Si2CGe [P3m1] (at 6 GPa) was studied in revTPSS, where its electronic DOS in a window of about ±0.2 eV centered on the Fermi energy equals 0.266 states/eV per atom and its mean Fermi velocity ⟨vF⟩ equals 6.672 10⁵ m/s.
Within rev-vdW-DF2, WTa3Se6Te2 [P3m1] is found to have a ρ_calc of 8.776 g/cm³, a mean nearest-neighbor separation of 2.625 Å, an a-axis length of 3.465 Å, a unit-cell edge length c of 26.49 Å and a Ta-site bond length averaged over the 6 nearest neighbours of 2.663 Å.
Within vdW-DF-C09, zinc blende AlN (+2% biaxial strain in the (111) plane) (remark: without LO-TO splitting) is found to have a highest phonon wavenumber at q = 0 (without LO–TO splitting) of 632 cm⁻¹. Measurements on AlN (F-43m) find a highest zone-centre phonon of 646 cm⁻¹ (film, infrared spectroscopic ellipsometry).
PHF2 [P212121] (-2.25% biaxial strain in the (001) plane) was studied in HSE06@PBE, where its calculated band-gap energy equals 4.0 eV.
ZrSi2O6 [C2] was studied in GLLB-SC, where its me* equals 0.64 m_0.
Within PET-OMAD-S (machine-learned potential), wurtzite LiBr [P63mc] is found to have a Voigt–Reuss–Hill shear modulus of 5.38 GPa, a polycrystalline Young's modulus (Hill) of 14.82 GPa, an elastic modulus C11 of 27.48 GPa, an elastic modulus C12 of 16.60 GPa, an elastic modulus C13 of 17.00 GPa and an elastic modulus C33 of 26.65 GPa. Measurements on LiBr (NaCl structure, Fm-3m) find a Young's modulus of 37.67 GPa (polycrystal, 298 K, Voigt-Reuss-Hill average of single-crystal constants, from single-crystal elastic constants). Measurements on LiBr (rock salt, Fm-3m) find a shear modulus of 14.7 GPa (300 K, Hill average of single-crystal elastic constants, ultrasonic pulse).
Mg4SnSiO8 [C2/m] was studied in DFT-PBE, where its me* equals 0.33 m_0.
CsBa [C2/m] (-0.5% uniaxial strain along [010]) was studied in DFT-PBEsol, where its mean atomic volume equals 76 Å³/atom.
Within PET-OMat-S (machine-learned potential), Fe2Co4InSi [R-3m] is found to have a bulk modulus K of 181 GPa.
Within SevenNet-l3i5 (machine-learned potential), Co3PtGeSi3 [R3] is found to have a lowest Γ-point phonon frequency excluding acoustic modes (imaginary reported as negative) of 86.21 cm⁻¹.
Sn2GeSi [R3m] was studied in DFT-PBE, where its mean atomic volume equals 29 Å³/atom.
Within PBE+D3(BJ), TiO2 (anatase) is found to have a calculated band-gap energy of 2.1 eV. In experiments on it, the band gap is 3.2 eV (anatase).
Within GFN1-xTB (tight binding), Ga3AlO6 [Cm] (-2% uniaxial strain along [010]) is found to have a mean atomic volume of 11 Å³/atom.
HfCl3 [P63/mcm] (at 2 GPa) was studied in PBE+D3(BJ) (remark: doubtful), where its electronic DOS in a window of about ±0.2 eV centered on the Fermi energy equals 0.350 states/eV per atom.
calcite-type GaBO3 (-1.2% biaxial strain in the (0001) plane) was studied in GLLB-SC, where its calculated band-gap energy equals 7.0 eV.
Within PBE+D3(BJ), Nb2WMoS8 [Cm] (-3.6% biaxial strain in the (100) plane) is found to have a mean atomic volume of 17 Å³/atom.
Mg4Se3Te [P3m1] was studied in HSE06@PBE, where its calculated Eg (direct) equals 2.466 eV.
Within DFT-PBEsol, Ti4Co7Ge3Si3 [R3m] is found to have a calculated band-gap energy of 0.0 eV.
Within DFT (LDA), Sc3TiN4 [Pm-3m] is found to have a Voigt–Reuss–Hill shear modulus of 193.2 GPa, a polycrystalline Young's modulus (Hill) of 460.7 GPa, an elastic modulus C11 of 526.7 GPa, an elastic modulus C12 of 111.4 GPa and an elastic modulus C44 of 184.1 GPa.
Li2TaNbO6 [R-3] was studied in HSE06@PBE, where its calculated Eg (direct) equals 4.934 eV.
GeBiSbSe4 [I-4m2] was studied in PET-MAD-S 1.6 (machine-learned potential) (remark: without LO-TO splitting), where its highest phonon wavenumber at q = 0 (without LO–TO splitting) equals 144 cm⁻¹.
Within TPSS, RuAl2 [I4/mmm] (remark: without LO-TO splitting) is found to have a highest phonon wavenumber at q = 0 (without LO–TO splitting) of 445 cm⁻¹.
Within PET-OMAD-S (machine-learned potential), Ti3Mo5CN7 [Cm] (remark: without LO-TO splitting) is found to have a highest phonon wavenumber at q = 0 (without LO–TO splitting) of 715 cm⁻¹.
Within PET-OMat-S+D3(BJ) (machine-learned potential), In8Se5S3 [P3m1] is found to have a ΔHf of -0.5 eV per atom.